alpha-Ga2O3 (space group R-3c), As substituting for Ga, 1 in 16 by HISS -> computed widest gap in the density of states around E_F 3.611 eV, computed occupied-unoccupied gap 3.611 eV; vs expt.: undoped Ga2O3 (α, corundum, R-3c): band gap = 5.1 eV
W3MoSSe7 (space group Pm), neutral W-on-Se antisite (site 4 of 7), 24-atom cell by HSE06 -> computed widest gap in the density of states around E_F 0.243 eV, computed occupied-unoccupied gap 0.000 eV, total spin moment per cell 2 μ_B, largest single-site spin moment (m_max) 1.322 μ_B
Ruddlesden-Popper dibarium stannate (space group I4/mmm), Si on the O site (next to 1 Sn), 1 in every 20 substituted by HSE06 -> computed widest gap in the density of states around E_F 1.774 eV, computed occupied-unoccupied gap 1.774 eV, total spin moment per cell 2 μ_B, largest single-site spin moment (m_max) 0.751 μ_B
Na5HCl4 (space group I4/mmm) by PBE0 -> computed widest gap in the density of states around E_F 5.483 eV, computed occupied-unoccupied gap 5.483 eV
Ba2BiTaO6 (space group C2/m) by HISS -> computed widest gap in the density of states around E_F 4.043 eV, computed occupied-unoccupied gap 4.043 eV; vs expt.: Ba2BiTaO6 (R-3): band gap = 3.2 eV (film, 40 nm, optical absorption)
Ca5P3H (space group P6_3/mcm), neutral missing Ca atom (5-fold site), 36-atom host supercell by r2SCAN -> computed widest gap in the density of states around E_F 1.045 eV, computed occupied-unoccupied gap 0.000 eV
Bi6MoO12 (space group R-3), S on the O site (next to 2 Bi), doped with 8.33% sulfur by optB86b-vdW -> computed widest gap in the density of states around E_F 1.851 eV, computed occupied-unoccupied gap 1.851 eV
CaLaAgSe3 (space group P21/m), Te substituting for Se (next to 1 Ag), 1 in 12 by SCAN0 -> computed widest gap in the density of states around E_F 2.604 eV, computed occupied-unoccupied gap 2.604 eV
Hf2SnS3Se3 (space group P3m1), neutral Se-on-S antisite (site 1 of 3), 63-atom cell by HSE06+D3(BJ) -> computed widest gap in the density of states around E_F 0.925 eV, computed occupied-unoccupied gap 0.925 eV
epsilon-gallium monoselenide by HSE06+D3(BJ) -> computed widest gap in the density of states around E_F 1.848 eV, computed occupied-unoccupied gap 1.848 eV; vs expt.: band gap = 2.0 eV (300 K)
ordered Ge0.2Si0.8 (space group I-4m2) by HSE06 -> computed widest gap in the density of states around E_F 1.165 eV, computed occupied-unoccupied gap 1.165 eV; vs expt.: Ge0.2Si0.8 (alloy, amorphous): optical gap = 1.62 eV (film, hydrogenated (a-Si1-xGex:H), glow discharge)
ordered CdS0.875Se0.125 (space group P3m1) by HSE06 -> computed widest gap in the density of states around E_F 1.789 eV, computed occupied-unoccupied gap 1.789 eV